- NaCdAs [#62], Sn_As, x_Sn = 6.25%: r2SCAN (remark: doubtful: the k-mesh, or the interpolation on it, may be too coarse) lattice constant a 7.573 Å, lattice constant b 4.464 Å, lattice constant c 8.124 Å
- CuHgSeBr [Pmma], Bi substituting for Hg (site 2 of 2), 1 in 8: r2SCAN lattice constant a 10.13 Å, lattice constant b 4.351 Å, lattice constant c 9.480 Å, mean distance from the doped site to its 2 nearest neighbours 2.859 Å, change in volume per atom -0.191 %
- MoCr [Fd-3m]: r2SCAN lattice constant a 6.009 Å, density 9.057 g/cm³, mean distance to the nearest neighbour 2.602 Å, shortest distance between two atoms 2.602 Å
- MgTiFe₄ [#216]: r2SCAN (remark: doubtful) lattice constant a 6.889 Å
- NiSi (nickel monosilicide) [#59]: r2SCAN lattice constant a 2.957 Å, lattice constant b 3.277 Å, lattice constant c 4.670 Å, density 6.368 g/cm³, mean distance to the nearest neighbour 2.334 Å, mean distance from Ni to its 10 nearest neighbours 2.476 Å [measured: a = 3.021 Å (synchrotron powder XRD, on the paper's own axes); NiSi (Pnma): density 5.92 g/cm³]
- Co2PtNi3Al6, (100) film, about 12 Å thick ({102} on the underlying tetragonal axes): PBEsol lattice constant a 2.912 Å, lattice constant b 8.141 Å, mean distance to the nearest neighbour 2.450 Å, height between the outermost atoms 10.60 Å
- Pd₂AuAg₂In₂ [#12]: r2SCAN lattice constant a 9.284 Å, lattice constant b 4.159 Å, lattice constant c 6.476 Å, density 11.43 g/cm³, mean distance to the nearest neighbour 2.790 Å, β of the conventional cell 96.24 °
- Heusler ScNi₂Ga: r2SCAN lattice constant a 5.987 Å [measured: a = 6.025 Å (diffraction)]
- SrCaRu2O6 [Amm2], P substituting for O (site 2 of 4), 1 in 18: r2SCAN lattice constant a 7.540 Å, lattice constant b 3.199 Å, lattice constant c 10.05 Å, mean distance from the doped site to its 2 nearest neighbours 2.021 Å, change in volume per atom 4.910 %
- chalcopyrite AgGaS2 [I-42d]: HSE06 lattice constant a 5.771 Å, lattice constant c 10.46 Å [measured: a = 5.75 Å (chalcopyrite, 300 K)]
- MgCdZn₂O₄ [#119], Hg_Cd, on 1 of 5 sublattice sites: r2SCAN lattice constant a 4.437 Å, lattice constant c 8.690 Å, mean distance from the doped site to its 6 nearest neighbours 2.301 Å, change in volume per atom 0.831 %
- Mg₃Pt₃Al₂ [#193], In_Al, on 1 of 8 sublattice sites: r2SCAN lattice constant a 7.644 Å, lattice constant c 5.295 Å, mean distance from the doped site to its 8 nearest neighbours 2.767 Å, change in volume per atom 1.798 %
- beta-indium monoselenide, W_In, on 1 of 16 sublattice sites: r2SCAN+D3(BJ) lattice constant a 4.014 Å, lattice constant c 16.92 Å, mean distance from the doped site to its 4 nearest neighbours 2.504 Å, change in volume per atom -1.006 %
- Y₂Pt₆Si [#166]: r2SCAN lattice constant a 5.618 Å, lattice constant c 17.37 Å, density 14.44 g/cm³, mean distance to the nearest neighbour 2.512 Å, shortest distance between two atoms 2.392 Å
- Ba5Ga5Sn [P-6m2], Hg substituting for Ga (3-fold site), 1 in 20: r2SCAN lattice constant a 6.033 Å, lattice constant c 10.96 Å, mean distance from the doped site to its 3 nearest neighbours 2.805 Å, change in volume per atom 0.760 %
- CrCo₂Ga Heusler alloy: r2SCAN lattice constant a 5.673 Å [measured: a = 5.805 Å (Heusler)]
- In₂Si₂O₇ (indium disilicate) [#12], Rh_In, on 1 of 8 sublattice sites: HSE06 lattice constant a 6.590 Å, lattice constant b 8.599 Å, lattice constant c 4.692 Å, mean distance from the doped site to its 6 nearest neighbours 2.057 Å, change in volume per atom -1.519 %
- MnFePd₂PtNi₃ [#47]: PBEsol lattice constant a 3.644 Å, lattice constant b 3.699 Å, lattice constant c 7.444 Å, density 11.50 g/cm³, mean distance to the nearest neighbour 2.548 Å, mean distance from Pt to its 12 nearest neighbours 2.658 Å
- LiCu₃TiTe₄ [#215], Cd_Li, on 1 of 4 sublattice sites: r2SCAN lattice constant a 6.122 Å, mean distance from the doped site to its 4 nearest neighbours 2.789 Å, change in volume per atom 1.757 %
- Ti₃Se₄ [#176]: r2SCAN lattice constant a 9.891 Å, lattice constant c 3.582 Å
- Hf₄ZrS₈Te₂ [#156]: r2SCAN+D3(BJ) lattice constant a 3.693 Å, lattice constant c 30.47 Å
- hexagonal InGaO₃ [#194], Cr_In, on 1 of 6 sublattice sites: PBEsol lattice constant a 3.299 Å, lattice constant c 11.97 Å, mean distance from the doped site to its 6 nearest neighbours 2.021 Å, change in volume per atom -2.313 %
- Au₃In₃BiSb₂ [#156], Pt_Au (next to 4 In and 4 Sb), on 1 of 12 sublattice sites: r2SCAN lattice constant a 4.639 Å, lattice constant c 12.25 Å, mean distance from the doped site to its 8 nearest neighbours 2.835 Å, change in volume per atom -0.876 %
- YCo₃Cu₂ [#191]: r2SCAN lattice constant a 4.857 Å, lattice constant c 4.128 Å
- tetragonal copper cadmium germanium selenide: r2SCAN lattice constant a 5.779 Å, lattice constant c 11.07 Å [measured: a = 5.748, c = 11.053 Å (α, stannite type)]
- MoCr₂ [#194]: r2SCAN lattice constant a 4.782 Å, lattice constant c 7.845 Å
- La6Bi2AsTe3 [P-1], Ge substituting for Bi, 1 in 6: r2SCAN lattice constant a 4.575 Å, lattice constant b 9.203 Å, lattice constant c 10.27 Å, mean distance from the doped site to its 6 nearest neighbours 3.080 Å, change in volume per atom -0.835 %
- WMoRu3Co3 [P-6m2]: r2SCAN lattice constant a 5.308 Å, lattice constant c 4.184 Å
- Sn₃Ge₃S₂Te₄ [#8], Sb_Te (next to 5 Ge and 1 Sn), x_Sb = 6.25%: PBEsol lattice constant a 21.80 Å, lattice constant b 4.261 Å, lattice constant c 7.251 Å, mean distance from the doped site to its 6 nearest neighbours 2.923 Å, change in volume per atom 0.423 %
- alpha-lead monoxide [#129], Ir_Pb, on 1 of 16 sublattice sites: r2SCAN+rVV10 lattice constant a 3.973 Å, lattice constant c 4.994 Å, mean distance from the doped site to its 4 nearest neighbours 1.995 Å, change in volume per atom -0.592 %
- NbSe₄ [#124]: PBEsol lattice constant a 5.877 Å, lattice constant c 6.365 Å, density 6.176 g/cm³, mean distance to the nearest neighbour 2.552 Å, shortest distance between two atoms 2.524 Å
- Co₃CuAl₃ [#160]: PBEsol (remark: doubtful) lattice constant a 2.654 Å, lattice constant c 42.29 Å